When Cu₄SnSb (P4/mmm, tetragonal) is calculated with PET-OMat-S (machine-learned potential), the volume per atom is 16.3 Å^3/atom.
When Sr2Hf3S8 (C2/m) (at 4 GPa) is calculated with DFT (PBEsol), the volume per atom is 23.2 Å^3/atom.
We ran DFT (r2SCAN) on strontium oxide (P6₃/mmc, hexagonal) and found that its volume per atom is 17.0 Å^3/atom. In experiments on SrO (Fm-3m), the volume is 17.18 Å³/atom (diffraction).
We ran DFT (r2SCAN) on wurtzite-stannite Cu₂CdSiSe₄ (+1% [010] uniaxial strain) and found that its volume per atom is 22.5 Å^3/atom.
When ScPdAg (Cmcm) is calculated with BEEF-vdW, the volume per atom is 18.3 Å^3/atom.
When BaSrPt2Ge6 (Amm2) is calculated with hybrid DFT (HSE06), the volume per atom is 21.0 Å^3/atom.
When GaAl4As5 (I-4) is calculated with MACE-MPA-0 (machine-learned potential), the volume per atom is 23.4 Å^3/atom.
We ran TM on LuAu₂Si₂ (I4/mmm, tetragonal) and found that its volume per atom is 17.5 Å^3/atom.
When MgHfN₂ (R3̄m, rhombohedral) is calculated with DFT (r2SCAN), the volume per atom is 11.1 Å^3/atom.
We ran r2SCAN+rVV10+SOC on C49 HfSi2 (Cmcm) (+0.5% biaxial strain in the (010) plane) and found that its volume per atom is 16.1 Å^3/atom. Experimentally, unstrained HfSi2 (Cmcm) has a volume of 16.23 Å³/atom (diffraction).
We ran hybrid DFT (HSE06) on InB3N3As (R3m) and found that its volume per atom is 10.0 Å^3/atom.
We ran PBEsol+D3 on Ga₂AlBP₄ (I4̄2m, tetragonal) and found that its volume per atom is 17.7 Å^3/atom.
We ran DFT (r2SCAN) on MoPd₃ (I4/mmm, tetragonal) and found that its volume per atom is 14.8 Å^3/atom.
When Al2B3N5 (R3m) is calculated with vdW-DF2, the volume per atom is 8.2 Å^3/atom.
When ordered W₀.₅Mo₀.₅S₂ (P6̄m2, hexagonal) is calculated with rev-vdW-DF2, the volume per atom is 18.0 Å^3/atom.
When InGa5Sb4As2 (P1) is calculated with PET-OMat-S (machine-learned potential), the volume per atom is 28.8 Å^3/atom.
We ran DFT (r2SCAN) on ordered Ta₁.₅Nb₀.₅Ni (Fmm2, orthorhombic) and found that its volume per atom is 15.5 Å^3/atom.
We ran vdW-DF2 on TiNbRu₃Ga (Amm2, orthorhombic) (+1.5% [001] uniaxial strain) and found that its volume per atom is 15.9 Å^3/atom.
We ran DFT (LDA) on SbB₃P₂As₂ (P3m1, trigonal) and found that its volume per atom is 15.1 Å^3/atom.
We ran SCAN on spinel magnesium orthogermanate (remark: doubtful: the pseudopotential, basis or grid may have caused an error) and found that its volume per atom is 10.0 Å^3/atom. In the lab, Mg2GeO4 (Fd-3m) shows a volume of 10.01 Å³/atom (diffraction).
We ran r2SCAN+rVV10 on Cd₂Al (Cmmm, orthorhombic) and found that its volume per atom is 19.9 Å^3/atom.
When Ce2O2Te (P-3m1) is calculated with DFT (r2SCAN), the volume per atom is 21.7 Å^3/atom. Experiment gives Ce2O2Te (I4/mmm) a volume of 21.38 Å³/atom (diffraction).
We ran DFT (PBEsol) on KRb3Tl4S4 (P3m1) and found that its volume per atom is 32.7 Å^3/atom.
When LuHAt₂ (P6₃/mmc, hexagonal) is calculated with rev-vdW-DF2, the volume per atom is 27.6 Å^3/atom.